{"compound": "Bi2O3", "space_group": "R-3c", "method": "PET-OMat-S (machine-learned potential)", "atomic volume [Å^3/atom]": 16.8, "experiment": "Bi2O3 (P-421c): volume = 16.88 Å³/atom (diffraction)"}
{"compound": "ordered Hg0.5Cd0.5Te", "space_group": "P-4m2", "method": "Stillinger-Weber (force field)", "atomic volume [Å^3/atom]": 33.8}
{"compound": "Ga6P5As", "space_group": "Pmm2", "method": "PBEsol+D3(BJ)", "atomic volume [Å^3/atom]": 20.5}
{"compound": "ordered W0.5Mo0.5N", "space_group": "P3m1", "method": "PBE", "atomic volume [Å^3/atom]": 11.9}
{"compound": "TiWC", "space_group": "P3m1", "system": "at 10 GPa", "method": "PET-MAD-S 1.6 (machine-learned potential)", "atomic volume [Å^3/atom]": 12.0}
{"compound": "InZnScO4", "space_group": "R3m", "system": "+0.5% equibiaxial strain in (0001)", "method": "PET-OMat-S (machine-learned potential)", "atomic volume [Å^3/atom]": 13.2}
{"compound": "In2B2AsSb3", "space_group": "Imm2", "system": "at 0.5 GPa", "method": "PET-MAD-S 1.6 (machine-learned potential)", "atomic volume [Å^3/atom]": 23.5}
{"compound": "HgCdSnSe3", "space_group": "P3m1", "method": "PBEsol", "atomic volume [Å^3/atom]": 31.1}
{"compound": "hexagonal close-packed Mg", "system": "at 4 GPa", "method": "RPBE+D3", "atomic volume [Å^3/atom]": 21.1, "experiment": "Mg (P63/mmc) at ambient pressure: volume = 23.79 Å³/atom (diffraction)"}
{"compound": "SiO2", "space_group": "C2", "method": "MACE-MPA-0 (machine-learned potential)", "atomic volume [Å^3/atom]": 14.8, "experiment": "SiO2 (P3221): volume = 12.56 Å³/atom (diffraction)"}
{"compound": "Fe2PtPd", "space_group": "Pmmm", "method": "SevenNet-0 (machine-learned potential)", "atomic volume [Å^3/atom]": 13.8}
{"compound": "Hf4Zr3Sn", "space_group": "Pmm2", "method": "PBE", "atomic volume [Å^3/atom]": 22.8}